We ran HISS on monoclinic Hf4Pt3Au [Pm] and found that its electronic DOS in a window of about ±0.2 eV centered on the Fermi energy is 0.293 states/eV per atom.

We ran DFT-PBEsol on tetragonal BaPtHgGa2 [I-4m2] and found that its electronic DOS in a window of about ±0.2 eV centered on the Fermi energy is 0.622 states/eV per atom.

We ran DFT-r2SCAN on hexagonal ReSeTe [P6_3mc] and found that its electronic DOS in a window of about ±0.2 eV centered on the Fermi energy is 0.856 states/eV per atom.

We ran MS-PBEl on Ti2Al2C3 [C2/m] and found that its electronic DOS in a window of about ±0.2 eV centered on the Fermi energy is 0.342 states/eV per atom.

We ran DFT-r2SCAN on PtCuPTe2 [Cmc21] (+1% biaxial strain in the (100) plane) and found that its electronic DOS in a window of about ±0.2 eV centered on the Fermi energy is 0.231 states/eV per atom, its energy difference ΔE with respect to the unstrained lattice is 2.166 meV/atom and its average in-plane stress (tensile positive) is 1.571 GPa.

We ran DFT-PBEsol on tetragonal Ta5WV4 [P4/mmm] and found that its electronic DOS in a window of about ±0.2 eV centered on the Fermi energy is 1.479 states/eV per atom.

We ran LDA+SOC on tetragonal YbMn2Ge2 [I4/mmm] (remark: not the ground state; 4f moments left out) and found that its electronic DOS in a window of about ±0.2 eV centered on the Fermi energy is 0.738 states/eV per atom, its largest atomic spin magnetic moment is 2.342 μ_B and its magnitude of the largest atomic orbital magnetic moment is 0.023 μ_B. As measured, YbMn2Ge2 (I4/mmm) has an ordered moment of 3.03 μB (for Mn, at 10 K, by neutron diffraction, on a powder).

We ran WC on Pt4Al5Ge [Cmmm] and found that its electronic DOS in a window of about ±0.2 eV centered on the Fermi energy is 0.308 states/eV per atom.

We ran DFT-r2SCAN on W2RuNi2Si4 [P3m1] and found that its electronic DOS in a window of about ±0.2 eV centered on the Fermi energy is 0.408 states/eV per atom, its G_VRH is 74.03 GPa, its VRH Young's modulus is 197.2 GPa, its elastic stiffness c11 is 298.8 GPa, its elastic stiffness c12 is 152.2 GPa and its elastic stiffness c13 is 141.5 GPa.

When tetragonal Sc4BSb2 [I4/mmm] is calculated with rSCAN, the electronic DOS in a window of about ±0.2 eV centered on the Fermi energy is 0.668 states/eV per atom.

We ran MVS on hexagonal Ta5AlC2 [P-6m2] and found that its electronic DOS in a window of about ±0.2 eV centered on the Fermi energy is 0.416 states/eV per atom.

When CeIrAl4Ga2 [P4/mmm] (+4.5% shear strain between [110] and [001]) is calculated with DFT-r2SCAN, the electronic DOS in a window of about ±0.2 eV centered on the Fermi energy is 0.712 states/eV per atom, the energy difference ΔE with respect to the unstrained lattice is 8.018 meV/atom and the shearing stress (τ) is 3.121 GPa.